Calculated properties

PBE run on Ga (Cmce), at 10 GPa (remark: without LO-TO splitting) finished: maximum zone-center phonon frequency (no LO-TO splitting) = 281 1/cm [lab value: Ga (Cmce) at ambient pressure: highest zone-centre phonon 246 cm⁻¹ (Raman scattering)]
PBEsol run on Al3NP2 (P3m1, no. 156), -0.8% (11-20) biaxial strain (remark: without LO-TO splitting) finished: maximum zone-center phonon frequency (no LO-TO splitting) = 677 1/cm
PBEsol run on alpha-Ti, +1.6% (0001) biaxial strain, out-of-plane dimension fixed (remark: without LO-TO splitting) finished: maximum zone-center phonon frequency (no LO-TO splitting) = 185 1/cm
PET-OMat-S (machine-learned potential) run on TiMoGe (P3m1, no. 156) (remark: without LO-TO splitting) finished: maximum zone-center phonon frequency (no LO-TO splitting) = 313 1/cm
PBEsol run on TiTaCu2 (P4/mmm, no. 123), cell parameters taken from TiTaRu2 (remark: without LO-TO splitting) finished: maximum zone-center phonon frequency (no LO-TO splitting) = 208 1/cm
PBEsol run on antifluorite Li2O (remark: without LO-TO splitting) finished: maximum zone-center phonon frequency (no LO-TO splitting) = 539 1/cm [lab value: highest zone-centre phonon 520 cm⁻¹ (antifluorite, powder, Raman spectroscopy)]
r²SCAN run on LaAg (Pm-3m, no. 221) (remark: without LO-TO splitting) finished: maximum zone-center phonon frequency (no LO-TO splitting) = 96 1/cm
PBEsol run on half-Heusler TiPtGe (F-43m) (remark: without LO-TO splitting) finished: maximum zone-center phonon frequency (no LO-TO splitting) = 248 1/cm
PBE+rVV10L run on Os (P63/mmc) (remark: without LO-TO splitting) finished: maximum zone-center phonon frequency (no LO-TO splitting) = 216 1/cm
PBEsol run on delafossite CuInO2 (R-3m, no. 166) (remark: without LO-TO splitting) finished: maximum zone-center phonon frequency (no LO-TO splitting) = 655 1/cm [lab value: highest zone-centre phonon 678 cm⁻¹ (3-layer polytype, powder, Raman)]
PBEsol run on TaGaN2 (P3m1, no. 156) (remark: without LO-TO splitting) finished: maximum zone-center phonon frequency (no LO-TO splitting) = 609 1/cm
PBEsol run on cubic K3Sb (remark: without LO-TO splitting) finished: maximum zone-center phonon frequency (no LO-TO splitting) = 116 1/cm
r²SCAN run on Sc2In (P6_3/mmc, no. 194) (remark: without LO-TO splitting) finished: maximum zone-center phonon frequency (no LO-TO splitting) = 233 1/cm
PBEsol run on cubic BAs, under 12 GPa pressure (remark: without LO-TO splitting) finished: maximum zone-center phonon frequency (no LO-TO splitting) = 746 1/cm [lab value: BAs (zinc blende, F-43m) at ambient pressure: highest zone-centre phonon 698 cm⁻¹ (single crystal, 294 K, Raman spectroscopy)]
PBEsol run on hexagonal La2O2S (remark: without LO-TO splitting) finished: maximum zone-center phonon frequency (no LO-TO splitting) = 404 1/cm
PBEsol run on stishovite (SiO2), under uniaxial strain of +2% in the [110] direction (remark: without LO-TO splitting) finished: maximum zone-center phonon frequency (no LO-TO splitting) = 909 1/cm [lab value: unstrained SiO2 (rutile (stishovite), P42/mnm): highest zone-centre phonon 967 cm⁻¹ (Raman scattering)]
r²SCAN run on cubic NbC, +0.8% (111) biaxial strain (remark: without LO-TO splitting) finished: maximum zone-center phonon frequency (no LO-TO splitting) = 503 1/cm [lab value: unstrained NbC (Fm-3m): zone-centre TO phonon 17 THz (zone-centre optical mode, TO and LO not distinguished)]
PBEsol run on B1 CsF, -1% (001) biaxial strain (remark: without LO-TO splitting) finished: maximum zone-center phonon frequency (no LO-TO splitting) = 131 1/cm [lab value: CsF (Fm-3m): highest zone-centre phonon 127 cm⁻¹ (film, far-infrared transmission)]
PET-OMAD-S (machine-learned potential) run on MoSiAs (P4/nmm, no. 129) (remark: without LO-TO splitting) finished: maximum zone-center phonon frequency (no LO-TO splitting) = 445 1/cm
PET-OMAD-S (machine-learned potential) run on Heusler HfNi2Al (remark: without LO-TO splitting) finished: maximum zone-center phonon frequency (no LO-TO splitting) = 283 1/cm
PET-OMat-S (machine-learned potential) run on IrAgNiAl3 (P4mm) (remark: without LO-TO splitting) finished: maximum zone-center phonon frequency (no LO-TO splitting) = 372 1/cm
PBEsol run on K4ZnAs2 (R-3m, no. 166) (remark: without LO-TO splitting) finished: maximum zone-center phonon frequency (no LO-TO splitting) = 324 1/cm
PBEsol run on lucabindiite (KAs4O6Cl) (remark: without LO-TO splitting) finished: maximum zone-center phonon frequency (no LO-TO splitting) = 795 1/cm
Tersoff (force field) run on zinc-blende Si0.5Ge0.5, -0.8% (001) biaxial strain (remark: without LO-TO splitting) finished: maximum zone-center phonon frequency (no LO-TO splitting) = 454 1/cm [lab value: Si0.5Ge0.5 (diamond-type random alloy, Fd-3m): highest zone-centre phonon 490 cm⁻¹ (film, 300 K, Raman scattering)]